Computed values

crystal, symmetry, system, functional, remark, theoretical band gap [eV], experiment
Cd4BeSe2Te3(010) surface, #8, film 8.7 angstroms in thickness, r2SCAN, -, 2.02, -
NiAs-type CrTe(11-20) surface, -, film 4.0 angstroms in thickness, HSE06, -, 0.00, "bulk CrTe (B8_1 (NiAs type), P63/mmc): band gap = 0 eV (metallic, no gap)"
InTe, #12, -, PBE, doubtful: so small a gap may close between the k-points, 0.06, "InTe (tetragonal TlSe-type, I4/mcm): band gap = 0.4 eV (77 K, scanning tunnelling spectroscopy)"
LiAgTe, F-43m, "(110) surface, 9.2 Å film", HSE06@PBE, -, 2.01, -
zinc-blende BP, -, -, HSE06, -, 2.05, band gap = 2.0 eV (300 K)
AlTlPAs(11-20) surface, #156, film 4.1 angstroms in thickness, PBE0@PBE, -, 3.11, -
α-quartz GeO2(0001) surface, -, film 9.5 angstroms in thickness, PBE0@PBE, -, 6.21, "bulk GeO2 (hexagonal, quartz type, P3121): band gap = 6.6 eV"
PbFCl(11-20) surface, #194, film 6.4 angstroms in thickness, LDA, -, 3.11, "bulk PbFCl (P4/nmm): band gap = 5.2 eV (single crystal, reflection spectroscopy)"